Calculated properties

Calculations on RuCo3Si8 [C2/m] (at p = 20 GPa) with GGA-PBE yield a cell parameter a of 12.39 angstrom, a lattice parameter b of 3.691 angstrom, a lattice constant c of 6.518 angstrom, a mass per unit volume of 5.652 g/cm^3, an average distance from each atom to its closest neighbor of 2.258 angstrom and a minimum distance from Ru to its nearest neighbors of 2.367 angstrom.
Calculations on Lu4IrAuAg2 [R-3m] (-2.4% uniaxial strain along [0001]) with GGA-PBEsol yield a cell parameter a of 4.895 angstrom, a lattice constant c of 23.19 angstrom, a mass per unit volume of 13.51 g/cm^3, an average distance from each atom to its closest neighbor of 2.855 angstrom, a minimum distance from Ag to its nearest neighbors of 2.872 angstrom and a d_max from Ag to its first coordination shell of 3.453 angstrom.
With GGA-PBEsol, we obtain for In2NBr [R3m] a cell parameter a of 3.596 angstrom, a lattice constant c of 25.19 angstrom, a mass per unit volume of 5.714 g/cm^3, an average distance from each atom to its closest neighbor of 2.509 angstrom, a minimum distance from Br to its nearest neighbors of 2.923 angstrom and a d_max from Br to its first coordination shell of 3.047 angstrom.
Experimentally, AlAs (zincblende, F-43m) has a density of 3.76 g/cm³. Calculations on WZ AlAs with LDA yield a cell parameter a of 3.982 angstrom, a lattice constant c of 6.547 angstrom, a mass per unit volume of 3.764 g/cm^3, an average distance from each atom to its closest neighbor of 2.442 angstrom, a minimum distance from As to its nearest neighbors of 2.442 angstrom and a d_max from As to its first coordination shell of 2.451 angstrom.
Calculations on W2GeSi3 [C2/m] (uniaxial strain ε = +1% along [100]) with GGA-PBEsol yield a cell parameter a of 9.232 angstrom, a lattice parameter b of 9.131 angstrom, a lattice constant c of 4.574 angstrom, a mass per unit volume of 10.46 g/cm^3, an average distance from each atom to its closest neighbor of 2.619 angstrom and a minimum distance from W to its nearest neighbors of 2.612 angstrom.
When unstrained HfNCl (R-3m) is measured, a = 3.577, c = 27.711 Å (single crystal, single-crystal X-ray diffraction). Calculations on SmSI-type HfNCl ((0001) plane strained biaxially by +1.6%) with PBE+D3(BJ) yield a cell parameter a of 3.631 angstrom, a lattice constant c of 27.34 angstrom, a mass per unit volume of 7.275 g/cm^3, an average distance from each atom to its closest neighbor of 2.343 angstrom, a minimum distance from Hf to its nearest neighbors of 2.138 angstrom and a d_max from Hf to its first coordination shell of 2.139 angstrom.
In experiments on Ge3N4 (P31c), a = 8.196, c = 5.93 Å (α) and the density is 5.25 g/cm³ (α). With GGA-PBEsol, we obtain for α-Ge3N4 a cell parameter a of 8.230 angstrom, a lattice constant c of 5.951 angstrom, a mass per unit volume of 5.212 g/cm^3 and an average distance from each atom to its closest neighbor of 1.836 angstrom.
Calculations on SnPt2S6 [P-3m1] ((0001) plane strained biaxially by -2%) with PBE+D3(BJ) yield a cell parameter a of 3.529 angstrom, a lattice constant c of 15.80 angstrom, a mass per unit volume of 6.833 g/cm^3, an average distance from each atom to its closest neighbor of 2.436 angstrom, a minimum distance from Sn to its nearest neighbors of 2.546 angstrom and a d_max from Sn to its first coordination shell of 2.546 angstrom.
With GGA-PBEsol, we obtain for PdNiGe2 [P21/m] (+3% biaxial strain in the (001) plane) a cell parameter a of 5.726 angstrom, a lattice parameter b of 3.590 angstrom, a lattice constant c of 5.774 angstrom, a mass per unit volume of 8.684 g/cm^3, an average distance from each atom to its closest neighbor of 2.404 angstrom and a minimum distance from Ni to its nearest neighbors of 2.338 angstrom.
Calculations on CoNiSi4 [R-3m] with GGA-PBEsol yield a cell parameter a of 3.768 angstrom, a lattice constant c of 37.07 angstrom, a mass per unit volume of 5.026 g/cm^3, an average distance from each atom to its closest neighbor of 2.281 angstrom, a minimum distance from Co to its nearest neighbors of 2.247 angstrom and a d_max from Co to its first coordination shell of 2.320 angstrom.
Experiment gives Zr2N2S (P63/mmc) a = 3.602, c = 12.817 Å (powder, diffraction). With LDA, we obtain for Zr2N2S [P63/mmc] a cell parameter a of 3.571 angstrom, a lattice constant c of 12.62 angstrom, a mass per unit volume of 5.777 g/cm^3, an average distance from each atom to its closest neighbor of 2.241 angstrom, a minimum distance from N to its nearest neighbors of 2.108 angstrom and a d_max from N to its first coordination shell of 2.161 angstrom.
Measurements on La3Ni2B2N3 (I4/mmm) find a = 3.729 Å (tetragonal) and a density of 6.942 g/cm³ (tetragonal, calculated from X-ray cell). Calculations on La3Ni2B2N3 [I4/mmm] with r²SCAN yield a cell parameter a of 3.757 angstrom, a lattice constant c of 19.88 angstrom, a mass per unit volume of 7.072 g/cm^3, an average distance from each atom to its closest neighbor of 2.038 angstrom, a minimum distance from La to its nearest neighbors of 2.540 angstrom and a d_max from La to its first coordination shell of 2.657 angstrom.
Measurements on V2S5 (phase not stated) at ambient pressure find a density of 3 g/cm³ (288 to 298 K). Calculations on V2S5 [I4/mmm] (at 1.5 GPa) with GGA-PBE yield a cell parameter a of 6.127 angstrom, a lattice constant c of 10.68 angstrom, a mass per unit volume of 2.171 g/cm^3, an average distance from each atom to its closest neighbor of 2.190 angstrom and a mean bond length between the S site and its 2 nearest neighbours of 2.212 angstrom.
With r²SCAN, we obtain for GeSiO4 [I-4] a cell parameter a of 4.968 angstrom, a lattice constant c of 7.455 angstrom, a mass per unit volume of 2.973 g/cm^3, an average distance from each atom to its closest neighbor of 1.641 angstrom, a minimum distance from Si to its nearest neighbors of 1.622 angstrom and a d_max from Si to its first coordination shell of 1.622 angstrom.
As measured, unstrained GdCl3 (hexagonal, P63/m) has a = 7.36, c = 4.11 Å and a density of 4.542 g/cm³ (298 K, X-ray density). With GGA-PBEsol, we obtain for hexagonal GdCl3 (uniaxial strain ε = +1% along [0001]) a cell parameter a of 7.282 angstrom, a lattice constant c of 4.085 angstrom, a mass per unit volume of 4.666 g/cm^3, an average distance from each atom to its closest neighbor of 2.800 angstrom, a minimum distance from Gd to its nearest neighbors of 2.800 angstrom and a d_max from Gd to its first coordination shell of 2.879 angstrom.
With GGA-PBEsol, we obtain for Na2Zn2SiSe [P4mm] ((001) plane strained biaxially by +1.5%) a cell parameter a of 4.222 angstrom, a lattice constant c of 6.998 angstrom, a mass per unit volume of 3.777 g/cm^3, an average distance from each atom to its closest neighbor of 2.683 angstrom, a minimum distance from Se to its nearest neighbors of 2.782 angstrom and a d_max from Se to its first coordination shell of 3.084 angstrom.
Calculations on Fe2IrPd [P4/mmm] ((001) plane strained biaxially by +0.8%) with GGA-PBE yield a cell parameter a of 2.774 angstrom, a lattice constant c of 7.106 angstrom, a mass per unit volume of 12.46 g/cm^3, an average distance from each atom to its closest neighbor of 2.625 angstrom, a minimum distance from Pd to its nearest neighbors of 2.691 angstrom and a d_max from Pd to its first coordination shell of 2.774 angstrom.
Calculations on SnTe2 [Fd-3m] with LDA yield a cell parameter a of 11.24 angstrom, a mass per unit volume of 6.999 g/cm^3 and an average distance from each atom to its closest neighbor of 2.959 angstrom.
Calculations on La2RuAlO6 [P4/mmm] (at p = 12 GPa) with LDA yield a cell parameter a of 5.339 angstrom, a lattice constant c of 3.725 angstrom, a mass per unit volume of 7.848 g/cm^3, an average distance from each atom to its closest neighbor of 1.997 angstrom, a minimum distance from O to its nearest neighbors of 1.816 angstrom and a d_max from O to its first coordination shell of 1.959 angstrom.
Calculations on In4AlBN6 [P3m1] (at p = 8 GPa) with GGA-PBEsol yield a cell parameter a of 3.293 angstrom, a lattice constant c of 15.97 angstrom, a mass per unit volume of 6.434 g/cm^3, an average distance from each atom to its closest neighbor of 1.923 angstrom, a minimum distance from In to its nearest neighbors of 2.079 angstrom and a d_max from In to its first coordination shell of 2.132 angstrom.
When GeTe (Fm-3m) is measured, a = 6.01 Å (β, rock-salt, high-temperature phase, stable above 630-700 K) and the density is 6.14 g/cm³ (halite). Calculations on cubic GeTe [Fm-3m] with r²SCAN+rVV10 yield a cell parameter a of 5.945 angstrom, a mass per unit volume of 6.330 g/cm^3, an average distance from each atom to its closest neighbor of 2.972 angstrom and a shortest distance between germanium and a neighbouring atom of 2.972 angstrom.
With GGA-PBE, we obtain for Mo3RuNi2Si3 [P3m1] ((0001) plane strained biaxially by -0.5%) a cell parameter a of 3.935 angstrom, a lattice constant c of 10.15 angstrom, a mass per unit volume of 7.205 g/cm^3, an average distance from each atom to its closest neighbor of 2.398 angstrom, a minimum distance from Ru to its nearest neighbors of 2.424 angstrom and a d_max from Ru to its first coordination shell of 2.576 angstrom.
Calculations on PbCaFeTaO6 [F-43m] (at 6 GPa) with GGA-PBE (remark: doubtful) yield a cell parameter a of 7.740 angstrom, a mass per unit volume of 8.310 g/cm^3, an average distance from each atom to its closest neighbor of 2.071 angstrom, a minimum distance from O to its nearest neighbors of 1.894 angstrom, a d_max from O to its first coordination shell of 1.975 angstrom and a volume strain ε_V of -3.030 %.
Calculations on RbVI2O8 [P-1] with PBE+U yield a cell parameter a of 5.367 angstrom, a lattice parameter b of 8.238 angstrom and a lattice constant c of 10.19 angstrom.
Calculations on W2Ag [Fmmm] (-0.75% uniaxial strain along [100]) with GGA-PBE yield a cell parameter a of 3.172 angstrom, a lattice parameter b of 4.437 angstrom, a lattice constant c of 14.14 angstrom, a mass per unit volume of 15.87 g/cm^3, an average distance from each atom to its closest neighbor of 2.722 angstrom and a minimum distance from W to its nearest neighbors of 2.719 angstrom.
With PBE+D3(BJ), we obtain for Fe4SeTe3 [P4mm] a cell parameter a of 3.582 angstrom, a lattice constant c of 12.23 angstrom, a mass per unit volume of 7.251 g/cm^3 and an average distance from each atom to its closest neighbor of 2.495 angstrom.
With GGA-PBE, we obtain for Tc2FeAs [I-4] a cell parameter a of 9.572 angstrom and a lattice constant c of 4.883 angstrom.
Calculations on Mg4CuGaO6 [P2/m] (at p = 8 GPa) with GGA-PBEsol yield a cell parameter a of 5.154 angstrom, a lattice parameter b of 2.968 angstrom, a lattice constant c of 7.160 angstrom, a mass per unit volume of 4.957 g/cm^3, an average distance from each atom to its closest neighbor of 2.005 angstrom and a minimum distance from Ga to its nearest neighbors of 1.909 angstrom.
Calculations on Zr3Nb2O10 [C2/m] (uniaxial strain ε = -0.8% along [100]) with GGA-PBEsol yield a cell parameter a of 11.69 angstrom, a lattice parameter b of 3.570 angstrom, a lattice constant c of 8.691 angstrom, a mass per unit volume of 6.519 g/cm^3, an average distance from each atom to its closest neighbor of 2.148 angstrom and a minimum distance from O to its nearest neighbors of 2.119 angstrom.
With GGA-PBE, we obtain for In2GaAlO6 [R3] (+2.4% biaxial strain in the (0001) plane) a cell parameter a of 5.385 angstrom, a lattice constant c of 13.55 angstrom, a mass per unit volume of 6.182 g/cm^3, an average distance from each atom to its closest neighbor of 1.999 angstrom, a minimum distance from Ga to its nearest neighbors of 1.989 angstrom and a d_max from Ga to its first coordination shell of 2.167 angstrom.
With GGA-PBEsol, we obtain for SnGeSTe [R3m] a cell parameter a of 4.112 angstrom, a lattice constant c of 20.53 angstrom, a mass per unit volume of 5.815 g/cm^3 and an average distance from each atom to its closest neighbor of 2.791 angstrom.
With GGA-PBE, we obtain for NbNiB2 [Pnma] a cell parameter a of 6.047 angstrom, a lattice parameter b of 3.134 angstrom and a lattice constant c of 8.211 angstrom.